Compound	Symmetry	System	Functional	Remark	Result	experiment
freestanding (111)-oriented ZrO2 thin film 8 cation layers thick, cut from the ferroelectric orthorhombic Pca2_1 phase	-	polar axis: c, adsorbed H2O: 4 per face, cell area: 46 Å²	one-shot HSE06 on r²SCAN+rVV10 orbitals and geometries	not checked against measurements	E(parent bulk) − E(monoclinic P21/c bulk) 62.4 meV per cation	-
bare monoclinic-phase HfO2 (-111) substrate	-	C atom (bonded to 2 H, O and C) of intact adsorbed EtOH, adsorption density 0.76 nm⁻²	HSE06 ΔSCF on r²SCAN+rVV10 geometries	not checked against measurements	core-level C 1s binding-energy shift (relative to C bonded to 2 H, O and C in gaseous EtOH) -0.43 eV	-
gaseous Si(O)H2⁻	-	doublet, anion of: dihydridooxosilicon	ωB97X-D3(BJ)	-	Hirshfeld atomic charge of Si -0.08 e; Hirshfeld atomic charge of O -0.62 e; net charge on each H atom from Hirshfeld population analysis -0.15 e; Hirshfeld spin population on the Si atom 0.69; Hirshfeld spin population on the O atom 0.18; unpaired spin population on each hydrogen from Hirshfeld analysis 0.06	-
aqueous cleavage of the B-O bond of [B(OH)3-OSiH3]⁻ (a cluster model of borosilicate glass) by HF with H3O⁺	-	3 further explicit waters, etchant at 1 mol/L, its parts already together, dissociative path	r²SCAN-D4/SMD//B3LYP-D4	this method missed its lab check	ΔG‡(25 °C, largest rise from reactants or any earlier minimum) 28.3 kJ/mol; log10 of the pseudo-first-order Eyring rate constant per bond in s⁻¹ at 25 °C and 1 mol/L preassociated etchant 7.8	-
reaction Ru(EtCp)(dmpd)(g) + 4 CH3CH2OH(g) → Ru(s) + 4 CH3CHO(g) + 7 C2H4(g)	-	dmpd: 2,4-dimethylpentadienyl	CCSD(T) with measured sublimation enthalpies	-	change in enthalpy on reaction, ΔH, at 298 K 5.40 eV	-
amorphous oxide of In and Ga in the atomic ratio 3:1	-	O atom (bonded to 4 In; 3.90 Å from the defect) at interstitial H (charge -1; as a hydroxyl; nearest metals In at 2.6 Å, In at 2.6 Å, In at 2.7 Å, Ga at 2.8 Å and Ga at 2.9 Å)	r2SCAN	not checked against measurements; a learned potential made the glass; it may ionize in a larger cell; metals trap two of the electrons, and in HSE06 such forms are almost never as stable as charge +1; without the cell's charged background, about 0.2 eV higher per unit of positive charge; with the core hole its sign may differ	O 1s binding energy shift without final-state effects, relative to the O average in the defect-free film 0.52 eV; O 1s BE shift (initial state only, same atom, defective minus pristine) 0.00 eV	-
dissociative ionization of gas-phase SnFCl by electron impact to give SnCl⁺ + F + 2e⁻	-	-	B2GP-PLYP-D3(BJ)//ωB97X-D3(BJ)	not checked against measurements	thermochemical threshold Eth(0 K) 12.19 eV	-
H-terminated Si0.5Ge0.5(001)-(2×1) apart from the reaction site	-	reaction Ge2H6(g) → GeH3* + GeH3* (dissociative adsorption) at the two atoms of one dimer (bare Si and bare Si), lateral cell area of 2.46 nm²	RPBE//r²SCAN+rVV10	not checked against measurements; one random arrangement of the alloy	ΔE_ads before reaction (negative if bound) 0.24 eV; product energy referenced to the separated reactants -1.80 eV	-
bare TiN(100) surface	-	reaction SiMe2(tBu)(NMe2) → C8H20NSi* + H* (by C-H scission, with the H going to the surface's N; SiMe2(tBu)(NMe2) = (tert-butyl)(dimethylamino)dimethylsilane), slab cell with a surface area of 1.16 nm²	RPBE//r²SCAN+rVV10	r2SCAN+rVV10 missed its lab check on barriers	surface reaction barrier starting from the adsorbed state 1.29 eV; transition-state energy relative to the separated reactants 2.11 eV	-
NiCp2 adsorbed on Si(100)-(2×1), with one H on each dimer atom	-	coverage 0.85 per nm², reacted: 2 of its C on 1 Si, inserted into a surface bond, and in the adsorbate 2 Ni-C bonds opened, and in the surface 1 Si-Si bond opened	HSE06-D3//r²SCAN+rVV10	not checked against measurements; other products may be lower	adsorption energy with surface reaction, referenced to the gas-phase molecule (exothermic negative) -0.53 eV	-
adsorbed CO2 on β-phase Mo2N(001) with a mixed Mo–N termination	-	-	detailed balance with unit sticking on r²SCAN+rVV10//rev-vdW-DF2	the same calculation in rev-vdW-DF2 missed its lab check on binding energies	log10(k_des/s⁻¹) at 200 °C -6.6; log10(k_des/s⁻¹) at 300 °C -2.6; log10(k_des/s⁻¹) at 400 °C 0.2	-
TiO2 in the rutile structure with Sc on 2 of the Ti sites and 1 O site left vacant in 8 formula units	-	(110) film with in-plane lattice fixed to MoO2, most favorable arrangement found, space group Cm, No. 8, a ≤ b in the ideal rutile frame	PBEsol on r²SCAN+rVV10 geometries	not checked against measurements; for one orientation of the dopants	site-averaged aa component of the O Born effective charge tensor -2.45 e; mean oxygen dynamical effective charge along the b axis -2.39 e; mean oxygen Born dynamical charge along c -2.99 e	-
α-cristobalite SiO2(101) with 4.9 single silanols per nm²	-	Br atom (in Br3Hf; bonded to Hf; accepting an H bond from O; one of 3 alike) of the adsorbed product of the step O-H* + HfBr4 → O-HfBr3* + HBr, coverage 0.61 per nm²	PBEsol ΔSCF on r²SCAN+rVV10 geometries	not checked against measurements; the product may have lower forms	Br 3d5/2 CLS vs. Hf-bonded Br in gas-phase HfBr4 -1.17 eV	-
cubic Mo	Im-3m	interstitial fluorine atom at a ⟨100⟩-type edge dislocation, b = ⟨100⟩, ξ ∥ ⟨011⟩, (011) glide plane, defect repeated periodically every 8.9 Å along the line	PBEsol	the same calculation in r2SCAN missed its lab check in other metals	dislocation binding energy Eb (Eb > 0 means attraction) 3.99 eV	-
gaseous GaHEt2	-	name: diethylhydridogallium	ωB97M-V//ωB97X-D3(BJ)	-	ionisation energy (vertical) 9.13 eV	-
amorphous InGaZnO4 surface with OH at an areal density of 6.9 nm⁻²	-	C atom (bonded to H, 2 C and Mg; C-C 1.39 to 1.47 Å, C-Mg 2.56 Å) of intact adsorbed MgCp2, adsorption density 0.86 nm⁻²	HSE06 ΔSCF on r²SCAN+rVV10 geometries	its lab check passed, but had no case like this; one small patch, and a learned potential made the glass; the surface is metastable, as it has a lower form; partly dissociated, with a bond stretched by over 18%; a bond of the surface opens	binding energy Eb of the carbon 1s level with respect to the vacuum level of the surface without adsorbates (calibrated to one measured line) 288.84 eV	-
Ti2AlC MAX phase	P63/mmc	-	RPBE	-	a 3.0856 Å; c-axis length 13.8438 Å	a = 3.06, c = 13.647 Å (powder XRD)
gaseous ZrCl3(OEt)	-	name: trichloro(ethoxo)zirconium	ωB97M-V without VV10//ωB97X-D3(BJ)	not checked against measurements	isotropic static electronic polarizability 16.8 Å3	-
cubic Al3Zr	Pm-3m	random substitution of aluminum by zirconium, 5.8 defects per 100 lattice sites, i.e. 8% of the Al sublattice	PBEsol	-	N(EF) 0.43 states/(eV atom)	-
amorphous In-Ga-Zn oxide (In:Ga:Zn = 10:1:1)	-	In atom (bonded to 5 O; 3.96 Å from the defect) at an O vacancy (charge +2; the missing O was bonded to 4 In; nearest metals In at 2.1 Å, In at 2.4 Å, In at 2.6 Å, In at 2.6 Å and Zn at 3.4 Å)	r2SCAN	not checked against measurements; a learned potential made the glass; without the cell's charged background, about 0.2 eV higher per unit of positive charge; with the core hole its sign may differ	In 1s binding energy shift without final-state effects, relative to the In average in the defect-free film -0.14 eV; In 1s BE shift (initial state only, same atom, defective minus pristine) 0.04 eV	-
product complex of the gas-phase reaction Hf(CH3O)(MeCp)2(CH3) + HOSiH2OSiH2OH → Hf(OSiH2OSiH2OH)(CH3O)(MeCp)(CH3) + MeCpH	-	singlet; second reactant: a molecular model of a pair of neighbouring silanols; surface modeled: silica; MeCpH: 1-methylcyclopentadiene	PW6B95-D3(BJ)//ωB97X-D3(BJ)	not checked against measurements	H(298 K) − ΣH(free reactants, 298 K) -70.7 kJ/mol	-
bixbyite In2O3	Ia-3	Mg on In's site next to a vacancy of In, charge 0, spin 1, on the In site with 6 O at a mean 2.18 Å and the In site with 6 O at a mean 2.19 Å, about C1 symmetry, nucleus: In with 5 O at 2.09 to 2.16 Å, 2.97 Å from the atom with the most spin	PBEsol on HSE06 geometries	the isotropic part lacks core polarization	¹¹⁵In isotropic hyperfine constant -6.41 MHz; b(¹¹⁵In) (A∥ = a + 2b) 0.95 MHz	-
gaseous TiF(NMe2)	-	name: (dimethylamido)fluorotitanium	B2GP-PLYP-D3(BJ)//ωB97X-D3(BJ)	the singlet is spin-contaminated, so the true gap is probably about twice this	electronic energy difference (singlet minus triplet) 0.39 eV	-
gaseous GaEt3⁺	-	doublet, cation of: triethylgallium (TEGa)	ωB97X-D3(BJ)	-	Hirshfeld atomic charge of Ga 0.64 e; least positive Hirshfeld charge on one ethyl ligand 0.03 e; most positive Hirshfeld charge on one ethyl ligand 0.30 e; Hirshfeld spin population on the Ga atom 0.14; lowest Hirshfeld spin population on one ethyl ligand 0.07; highest Hirshfeld spin population on one ethyl ligand 0.74	-
HfO2/SiO2 on Si(001) (model 2)	-	Si dangling bond (backed by two Si and one O) (charge 0; spin moment 1 μB; 0.6 Å into the Si from the Si/SiO2 interface at the channel's lower face; nearest its centre are Si at 0.0 Å, O at 1.6 Å and Si at 2.3 Å) in a stack	PBEsol on HSE06 geometries	atoms' shifts narrowly missed their lab check; one small model of the interface	defect-induced initial-state Si 2p CLS of a single atom at 3.8 Å from the centre of the defect 0.00 eV; defect-induced initial-state O 1s CLS of a single atom at 3.8 Å from the centre of the defect 0.00 eV; initial-state ΔBE(Si 2p) due to the defect (avg. of 3 atoms, 3.9 Å from defect center) 0.00 eV; defect-induced initial-state O 1s CLS of a single atom at 3.9 Å from the centre of the defect 0.01 eV; defect-induced initial-state O 1s CLS of a single atom at 4.0 Å from the centre of the defect 0.00 eV; defect-induced initial-state O 1s CLS of a single atom at 4.2 Å from the centre of the defect 0.02 eV	-
Co at the Σ3 (111)[1-10] symmetric tilt grain boundary (coherent twin) in fcc Cu	-	substituting for Cu, 6.02 solute atoms per nm²	r2SCAN	the solute's site lies off the boundary plane	shortest Co–Cu interatomic distance 2.53 Å; Bader partial charge on the Co solute 0.19 e; increase in normal expansion over the pure, solute-free grain boundary 0.02 Å; magnetic moment of the Co impurity 1.84 Bohr magnetons	-
β-phase Si3N4 (0001) surface with areal densities of 6.0 NH2/nm² and 6.0 NH/nm²	-	band of the Si-N stretch of NH2 bonded to Si (mixed with the motion of the slab's own bonds; skeletal bend at Si bonded to four N; 9 modes per cell), A_cell = 1.5 nm²	r²SCAN+rVV10	-	mean bond distance of the stretching bonds 1.728 Å; axial component of the bond's Cartesian interatomic force constant 20.2 eV/Å²; proportion of the band due to the named motion 63 %	-
4H-SiC	-	N_i–O_i complex, 4H polytype, charge state +2, S = 1/2, approximately Cs symmetry	DD-PBE0 on HSE06 geometries	-	sum of C atomic spin populations 0.45 electrons; sum of N atomic spin populations 0.32 electrons; sum of O atomic spin populations 0.01 electrons; sum of Si atomic spin populations 0.21 electrons	-
gas-phase ion-pair formation e⁻ + SiMe(OMe) → SiMe⁺ + OCH3⁻ + e⁻	-	-	CCSD(T)//ωB97X-D3(BJ)	not checked against measurements	thermochemical threshold Eth(0 K) 10.23 eV	-
gas-phase DEA reaction SiCl3 + e⁻ → SiCl2 + Cl⁻	-	-	r²SCAN-D4//ωB97X-D3(BJ)	not checked against measurements	thermochemical threshold Eth(0 K) -0.43 eV	-
Rh(111) (clean surface)	-	surface Rh atom (bonded to 9 Rh, and to O of the adsorbate; 0.1 Å above the adsorbate-free surface's top heavy atom) beside intact adsorbed SOCl2, adsorption density 1.01 nm⁻²	PBEsol ΔSCF on r²SCAN+rVV10 geometries	at best metastable, as a reacted form is lower	Rh 3d5/2 binding energy (referenced to the Fermi level, calibrated to one measured line) 306.93 eV; ΔBE(Rh 3d5/2) vs. the substrate peak -0.29 eV	-
Zr2CuGe4	Cmcm	r2SCAN structure, axes c < a < b	LAK	-	a-axis ρ₀λ figure of merit in the constant-mean-free-path approximation 17.4 ×10⁻¹⁶ Ω m²; product of bulk resistivity and electron mean free path for current along b, with constant mean free path 48.3 ×10⁻¹⁶ Ω m²; ρ₀λ product along c (constant mean free path approximation) 19.7 ×10⁻¹⁶ Ω m²; ρ×λ figure of merit (constant mean free path, from the isotropic average of the conductivity tensor) 23.3 ×10⁻¹⁶ Ω m²	-